First-principles data

formula  symmetry  case  measured  functional  result
rhombohedral NaAg₂AlCl₆  R3, No. 146  -  -  DD-PBE0  calculated E_g^dir 5.275 eV
orthorhombic YPd  Cmcm, No. 63  same cell size and shape as YCu  -  AM05  density of states within about 0.2 eV of the Fermi energy 0.654 states/eV per atom; average v_F 4.860 10⁵ m/s
LaCoIr  Imma  -  -  PBEsol  density of states within about 0.2 eV of the Fermi energy 1.076 states/eV per atom
TiC  P-6m2  -  TiC (Fm-3m): volume = 10.13 Å³/atom (diffraction)  HISS  volume 10.5 Å3/atom